[DFT (r2SCAN)] TiAlO3 (R-3), Zr substituting for Ti, 1 in 8: mean density of states in a window of roughly ±0.4 eV centred on EF = 0.152 states/eV per atom, spin polarization near EF = 97.78 %, total magnetic moment per cell = 8 Bohr magnetons, maximum local spin moment = 0.791 Bohr magnetons
[DFT-PBEsol] MgAu (R-3m): mean density of states in a window of roughly ±0.4 eV centred on EF = 0.279 states/eV per atom
[DFT-PBE] tetragonal Al2RhRu (P4/mmm), Rh_Ru[0] defect, 32-atom supercell (remark: doubtful): mean density of states in a window of roughly ±0.4 eV centred on EF = 0.335 states/eV per atom
[optB88-vdW] In2NP (P3m1): mean density of states in a window of roughly ±0.4 eV centred on EF = 0.117 states/eV per atom
[DFT-PBEsol] orthorhombic RhRu11 (Amm2), H_i[0] defect, 36-atom supercell: mean density of states in a window of roughly ±0.4 eV centred on EF = 0.780 states/eV per atom
[DFT-PBEsol] tetragonal WGeSi (I4mm), Sn_Ge defect, site fraction 1/9: mean density of states in a window of roughly ±0.4 eV centred on EF = 0.201 states/eV per atom
[DFT-PBE] monoclinic FeCo (C2/m): mean density of states in a window of roughly ±0.4 eV centred on EF = 0.790 states/eV per atom, spin polarization near EF = -53.55 %, maximum local spin moment = 2.692 Bohr magnetons [measured: FeCo (Pm-3m): ordered moment 2.9 μB (for Fe)]
[rev-vdW-DF2] trigonal TaHfSe4 (P-3m1), As_Se defect (next to 3 Hf), site fraction 1/16: mean density of states in a window of roughly ±0.4 eV centred on EF = 0.384 states/eV per atom
[DFT-PBE] Li (Fm-3m): mean density of states in a window of roughly ±0.4 eV centred on EF = 0.486 states/eV per atom, orientationally averaged unscreened plasma frequency = 6.659 eV, direction-averaged resistivity scaling figure of merit (ρ0λ) = 9.400 10⁻¹⁶ Ω m² [measured: Li (Im-3m): plasma energy 6.4 eV (by fitting optical data)]
[DFT (r2SCAN)] hexagonal W2TaN3 (P-6m2), V_N[0] defect (next to 3 Ta and 3 W), 24-atom supercell: mean density of states in a window of roughly ±0.4 eV centred on EF = 0.370 states/eV per atom
[DFT (LDA)] rhombohedral Hf2CN (R-3m): mean density of states in a window of roughly ±0.4 eV centred on EF = 0.234 states/eV per atom
[DFT-PBEsol] rhombohedral Ni4MgS8 (R-3m), V_Ni[0] defect (site 2 of 2), 26-atom supercell: mean density of states in a window of roughly ±0.4 eV centred on EF = 0.560 states/eV per atom
[DFT-PBEsol] rhombohedral Al2NbTi4C3 (R3m): mean density of states in a window of roughly ±0.4 eV centred on EF = 0.349 states/eV per atom
[DFT-PBE] rock-salt NiO, Cr_Ni defect, site fraction 1/16 (remark: not the ground state): mean density of states in a window of roughly ±0.4 eV centred on EF = 0.499 states/eV per atom, spin polarization near EF = -24.91 %, total magnetic moment per cell = 30.36 Bohr magnetons, maximum local spin moment = 2.873 Bohr magnetons
[DFT (r2SCAN)] monoclinic NiTi3Si4 (Pm): mean density of states in a window of roughly ±0.4 eV centred on EF = 0.520 states/eV per atom
[DFT-PBE] rhombohedral Al10MoNb (R-3), Mn_Mo defect, site fraction 1/4: mean density of states in a window of roughly ±0.4 eV centred on EF = 0.253 states/eV per atom, spin polarization near EF = -0.30 %
[DFT-PBEsol] triclinic Al7Ni (P-1): mean density of states in a window of roughly ±0.4 eV centred on EF = 0.422 states/eV per atom
[PW91] trigonal Ge11C (P3m1), V_Ge[0] defect (site 11 of 11), 36-atom supercell: mean density of states in a window of roughly ±0.4 eV centred on EF = 0.224 states/eV per atom
[vdW-DF] TiMoC (P3m1), N substituting for C, 1 in 9: mean density of states in a window of roughly ±0.4 eV centred on EF = 0.565 states/eV per atom
[RPBE] trigonal Ti2Zr3HfN6 (P-3m1): mean density of states in a window of roughly ±0.4 eV centred on EF = 0.342 states/eV per atom
[DFT-PBE] cubic Al2RuCo (Fm-3m), V_Ru[0] defect, 32-atom supercell (remark: doubtful): mean density of states in a window of roughly ±0.4 eV centred on EF = 0.545 states/eV per atom
[DFT (r2SCAN)] orthorhombic Mo2WNb (Cmm2): mean density of states in a window of roughly ±0.4 eV centred on EF = 0.495 states/eV per atom
[DFT-PBEsol] monoclinic Nb2Ta2TiN5 (C2/m), O_N defect (next to 2 Nb, 3 Ta and 1 Ti), 10% O substitution: mean density of states in a window of roughly ±0.4 eV centred on EF = 0.361 states/eV per atom
[DFT-PBEsol] trigonal ordered Sn0.25Ge0.75 (P3m1), H_i[0] defect, 36-atom supercell: mean density of states in a window of roughly ±0.4 eV centred on EF = 0.165 states/eV per atom